PET-OMat-S (machine-learned potential) gives Y2InN3 (space group C2/c) a volume per atom of 14 Å³ per atom.
r2SCAN predicts that Hf2TiVN4 (space group P4mm) (at 8 GPa) has a volume per atom of 10 Å³ per atom.
LDA predicts that HfTi7N8 (space group P2/m) has a volume per atom of 9 Å³ per atom.
rev-vdW-DF2 predicts that MgGeO2 (space group P4mm) has a volume per atom of 15 Å³ per atom.
LDA+U predicts that Sn2ZrTiO6 (space group P4mm) (remark: doubtful: it relaxed to a cell whose proportions differ from the given one's by over 8%) has a volume per atom of 13 Å³ per atom.
In the lab, SiO2 (P6222) shows a volume of 13.23 Å³/atom (diffraction). PBEsol gives silicon dioxide (space group P6_222) a volume per atom of 14 Å³ per atom.
PBEsol predicts that Zr4Co7Ge6 (space group Im-3m) has a volume per atom of 14 Å³ per atom.
SevenNet-l3i5 (machine-learned potential) gives GeSi5N8 (space group I-4) (-1.5% biaxial strain in the (001) plane) a volume per atom of 10 Å³ per atom.
PBE+D3(BJ) gives InAlSb2 (space group P-4m2) (-1% uniaxial strain along [100]) a volume per atom of 32 Å³ per atom.
PBEsol gives ZnHgSSe (space group R3m) a volume per atom of 24 Å³ per atom.
LDA predicts that Be3ZnO4 (space group Pm) has a volume per atom of 8 Å³ per atom.
LDA predicts that ScCd3C (space group Pm-3m) has a volume per atom of 19 Å³ per atom.
PBEsol predicts that HfZr2V2N5 (space group R-3m) (+1.5% biaxial strain in the (11-20) plane) has a volume per atom of 11 Å³ per atom.
r2SCAN predicts that SnGe3 (space group P63mc) (+1% biaxial strain in the (0001) plane) has a volume per atom of 26 Å³ per atom.
PBEsol gives MgZn2O3 (space group Cmc2_1) (-1% uniaxial strain along [010]) a volume per atom of 12 Å³ per atom.
PBE predicts that HgZnTe2 (space group R3m) (+2.4% biaxial strain in the (0001) plane) has a volume per atom of 35 Å³ per atom.